Calculated properties

Compound, Space group, System, expt., Theory, Remark, Result
Al6ThLu, P-6m2, "neutral B(i), 24-atom cell", -, optB88-vdW, -, density of states within about 0.4 eV of the Fermi level 0.410 states/eV per atom
CdHgIr2O6, Amm2, -, -, PBE, -, volume 12.3 Å³ per atom
Co2SrAs2, I4/mmm, -, -, PBE, -, density of states within about 0.4 eV of the Fermi level 0.728 states/eV per atom; spin polarisation near the Fermi level 15.83 %; largest spin moment on one atom 0.532 μB
stishovite (SiO2), P42/mnm, -, volume = 7.75 Å³/atom (diffraction), r2SCAN, -, volume 7.8 Å³ per atom
OsCa2H6, Fm-3m, "(111) surface, 8.3 Å film", -, PBEsol, -, distance between the film's outermost nuclei 6.176 Å; shortest distance between two atoms 1.718 Å
Nb2TaC3, R32, -, -, PBEsol, -, volume 11.3 Å³ per atom
Cu2TlTe2, I4/mmm, "(100) surface, 7.8 Å film", -, PBEsol, -, mean distance to the nearest neighbour 2.669 Å; distance between the film's outermost nuclei 6.495 Å; shortest distance between two atoms 2.452 Å
In4Se3S, Cm, "2D form, 1 layer", -, r²SCAN+D3(BJ), -, mean electron mass 0.22 electron masses
TaSi4C5, P3m1, "neutral Si interstitial, 40-atom cell, from the pure elements", -, PET-MAD-S 1.6 (machine-learned potential), -, defect formation energy 4.12 eV
Tl3Th, -, "film, in (111) orientation,, about 11 Å thick, with La for the outermost Th", -, r²SCAN+SOC, doubtful, work function 3.62 eV
Mo2SSe3, P3m1, "neutral Vac(S), 24-atom cell, from the pure elements", -, r2SCAN, doubtful: it includes the strain energy of another functional's geometry, defect formation energy 3.24 eV
AlGa3As4, P-42m, "Fe(Ga) (site 2 of 2), under -1.2% of biaxial strain in the (001) plane, 1 in 12", -, HSE06, -, net spin moment of the cell 5 μB; largest spin moment on one atom 3.700 μB